DFT results

cesium potassium magnesium chloride (Cs2KMgCl5) (Pmm2, #25) by r2SCAN+rVV10 -> volume 31.6 Å³ per atom
cesium copper selenide (CsCu3Se2) (P-3m1, #164) by DFT-PBE -> volume 31.0 Å³ per atom
Gd6MnSn2 (P-62m) by DFT-PBE -> volume 28.8 Å³ per atom
potassium copper fluoride (KCuF5) (P2_1, #4) by DFT-r2SCAN -> volume 13.6 Å³ per atom
Cs4Pb2Sn7 (Imm2) by DFT-r2SCAN -> volume 46.6 Å³ per atom
CsAg intermetallic (Fm-3m, #225) by DFT-PBE -> volume 58.1 Å³ per atom
iron fluoride (Fe5F14) (C2, #5) by r2SCAN+U -> volume 14.5 Å³ per atom
NaB(OH)4 (sodium tetrahydroxyborate) (P2_12_12_1, #19) by r2SCAN+rVV10 -> volume 8.0 Å³ per atom; vs observed: NaB(OH)4 (P21/c): volume = 8.88 Å³/atom (diffraction)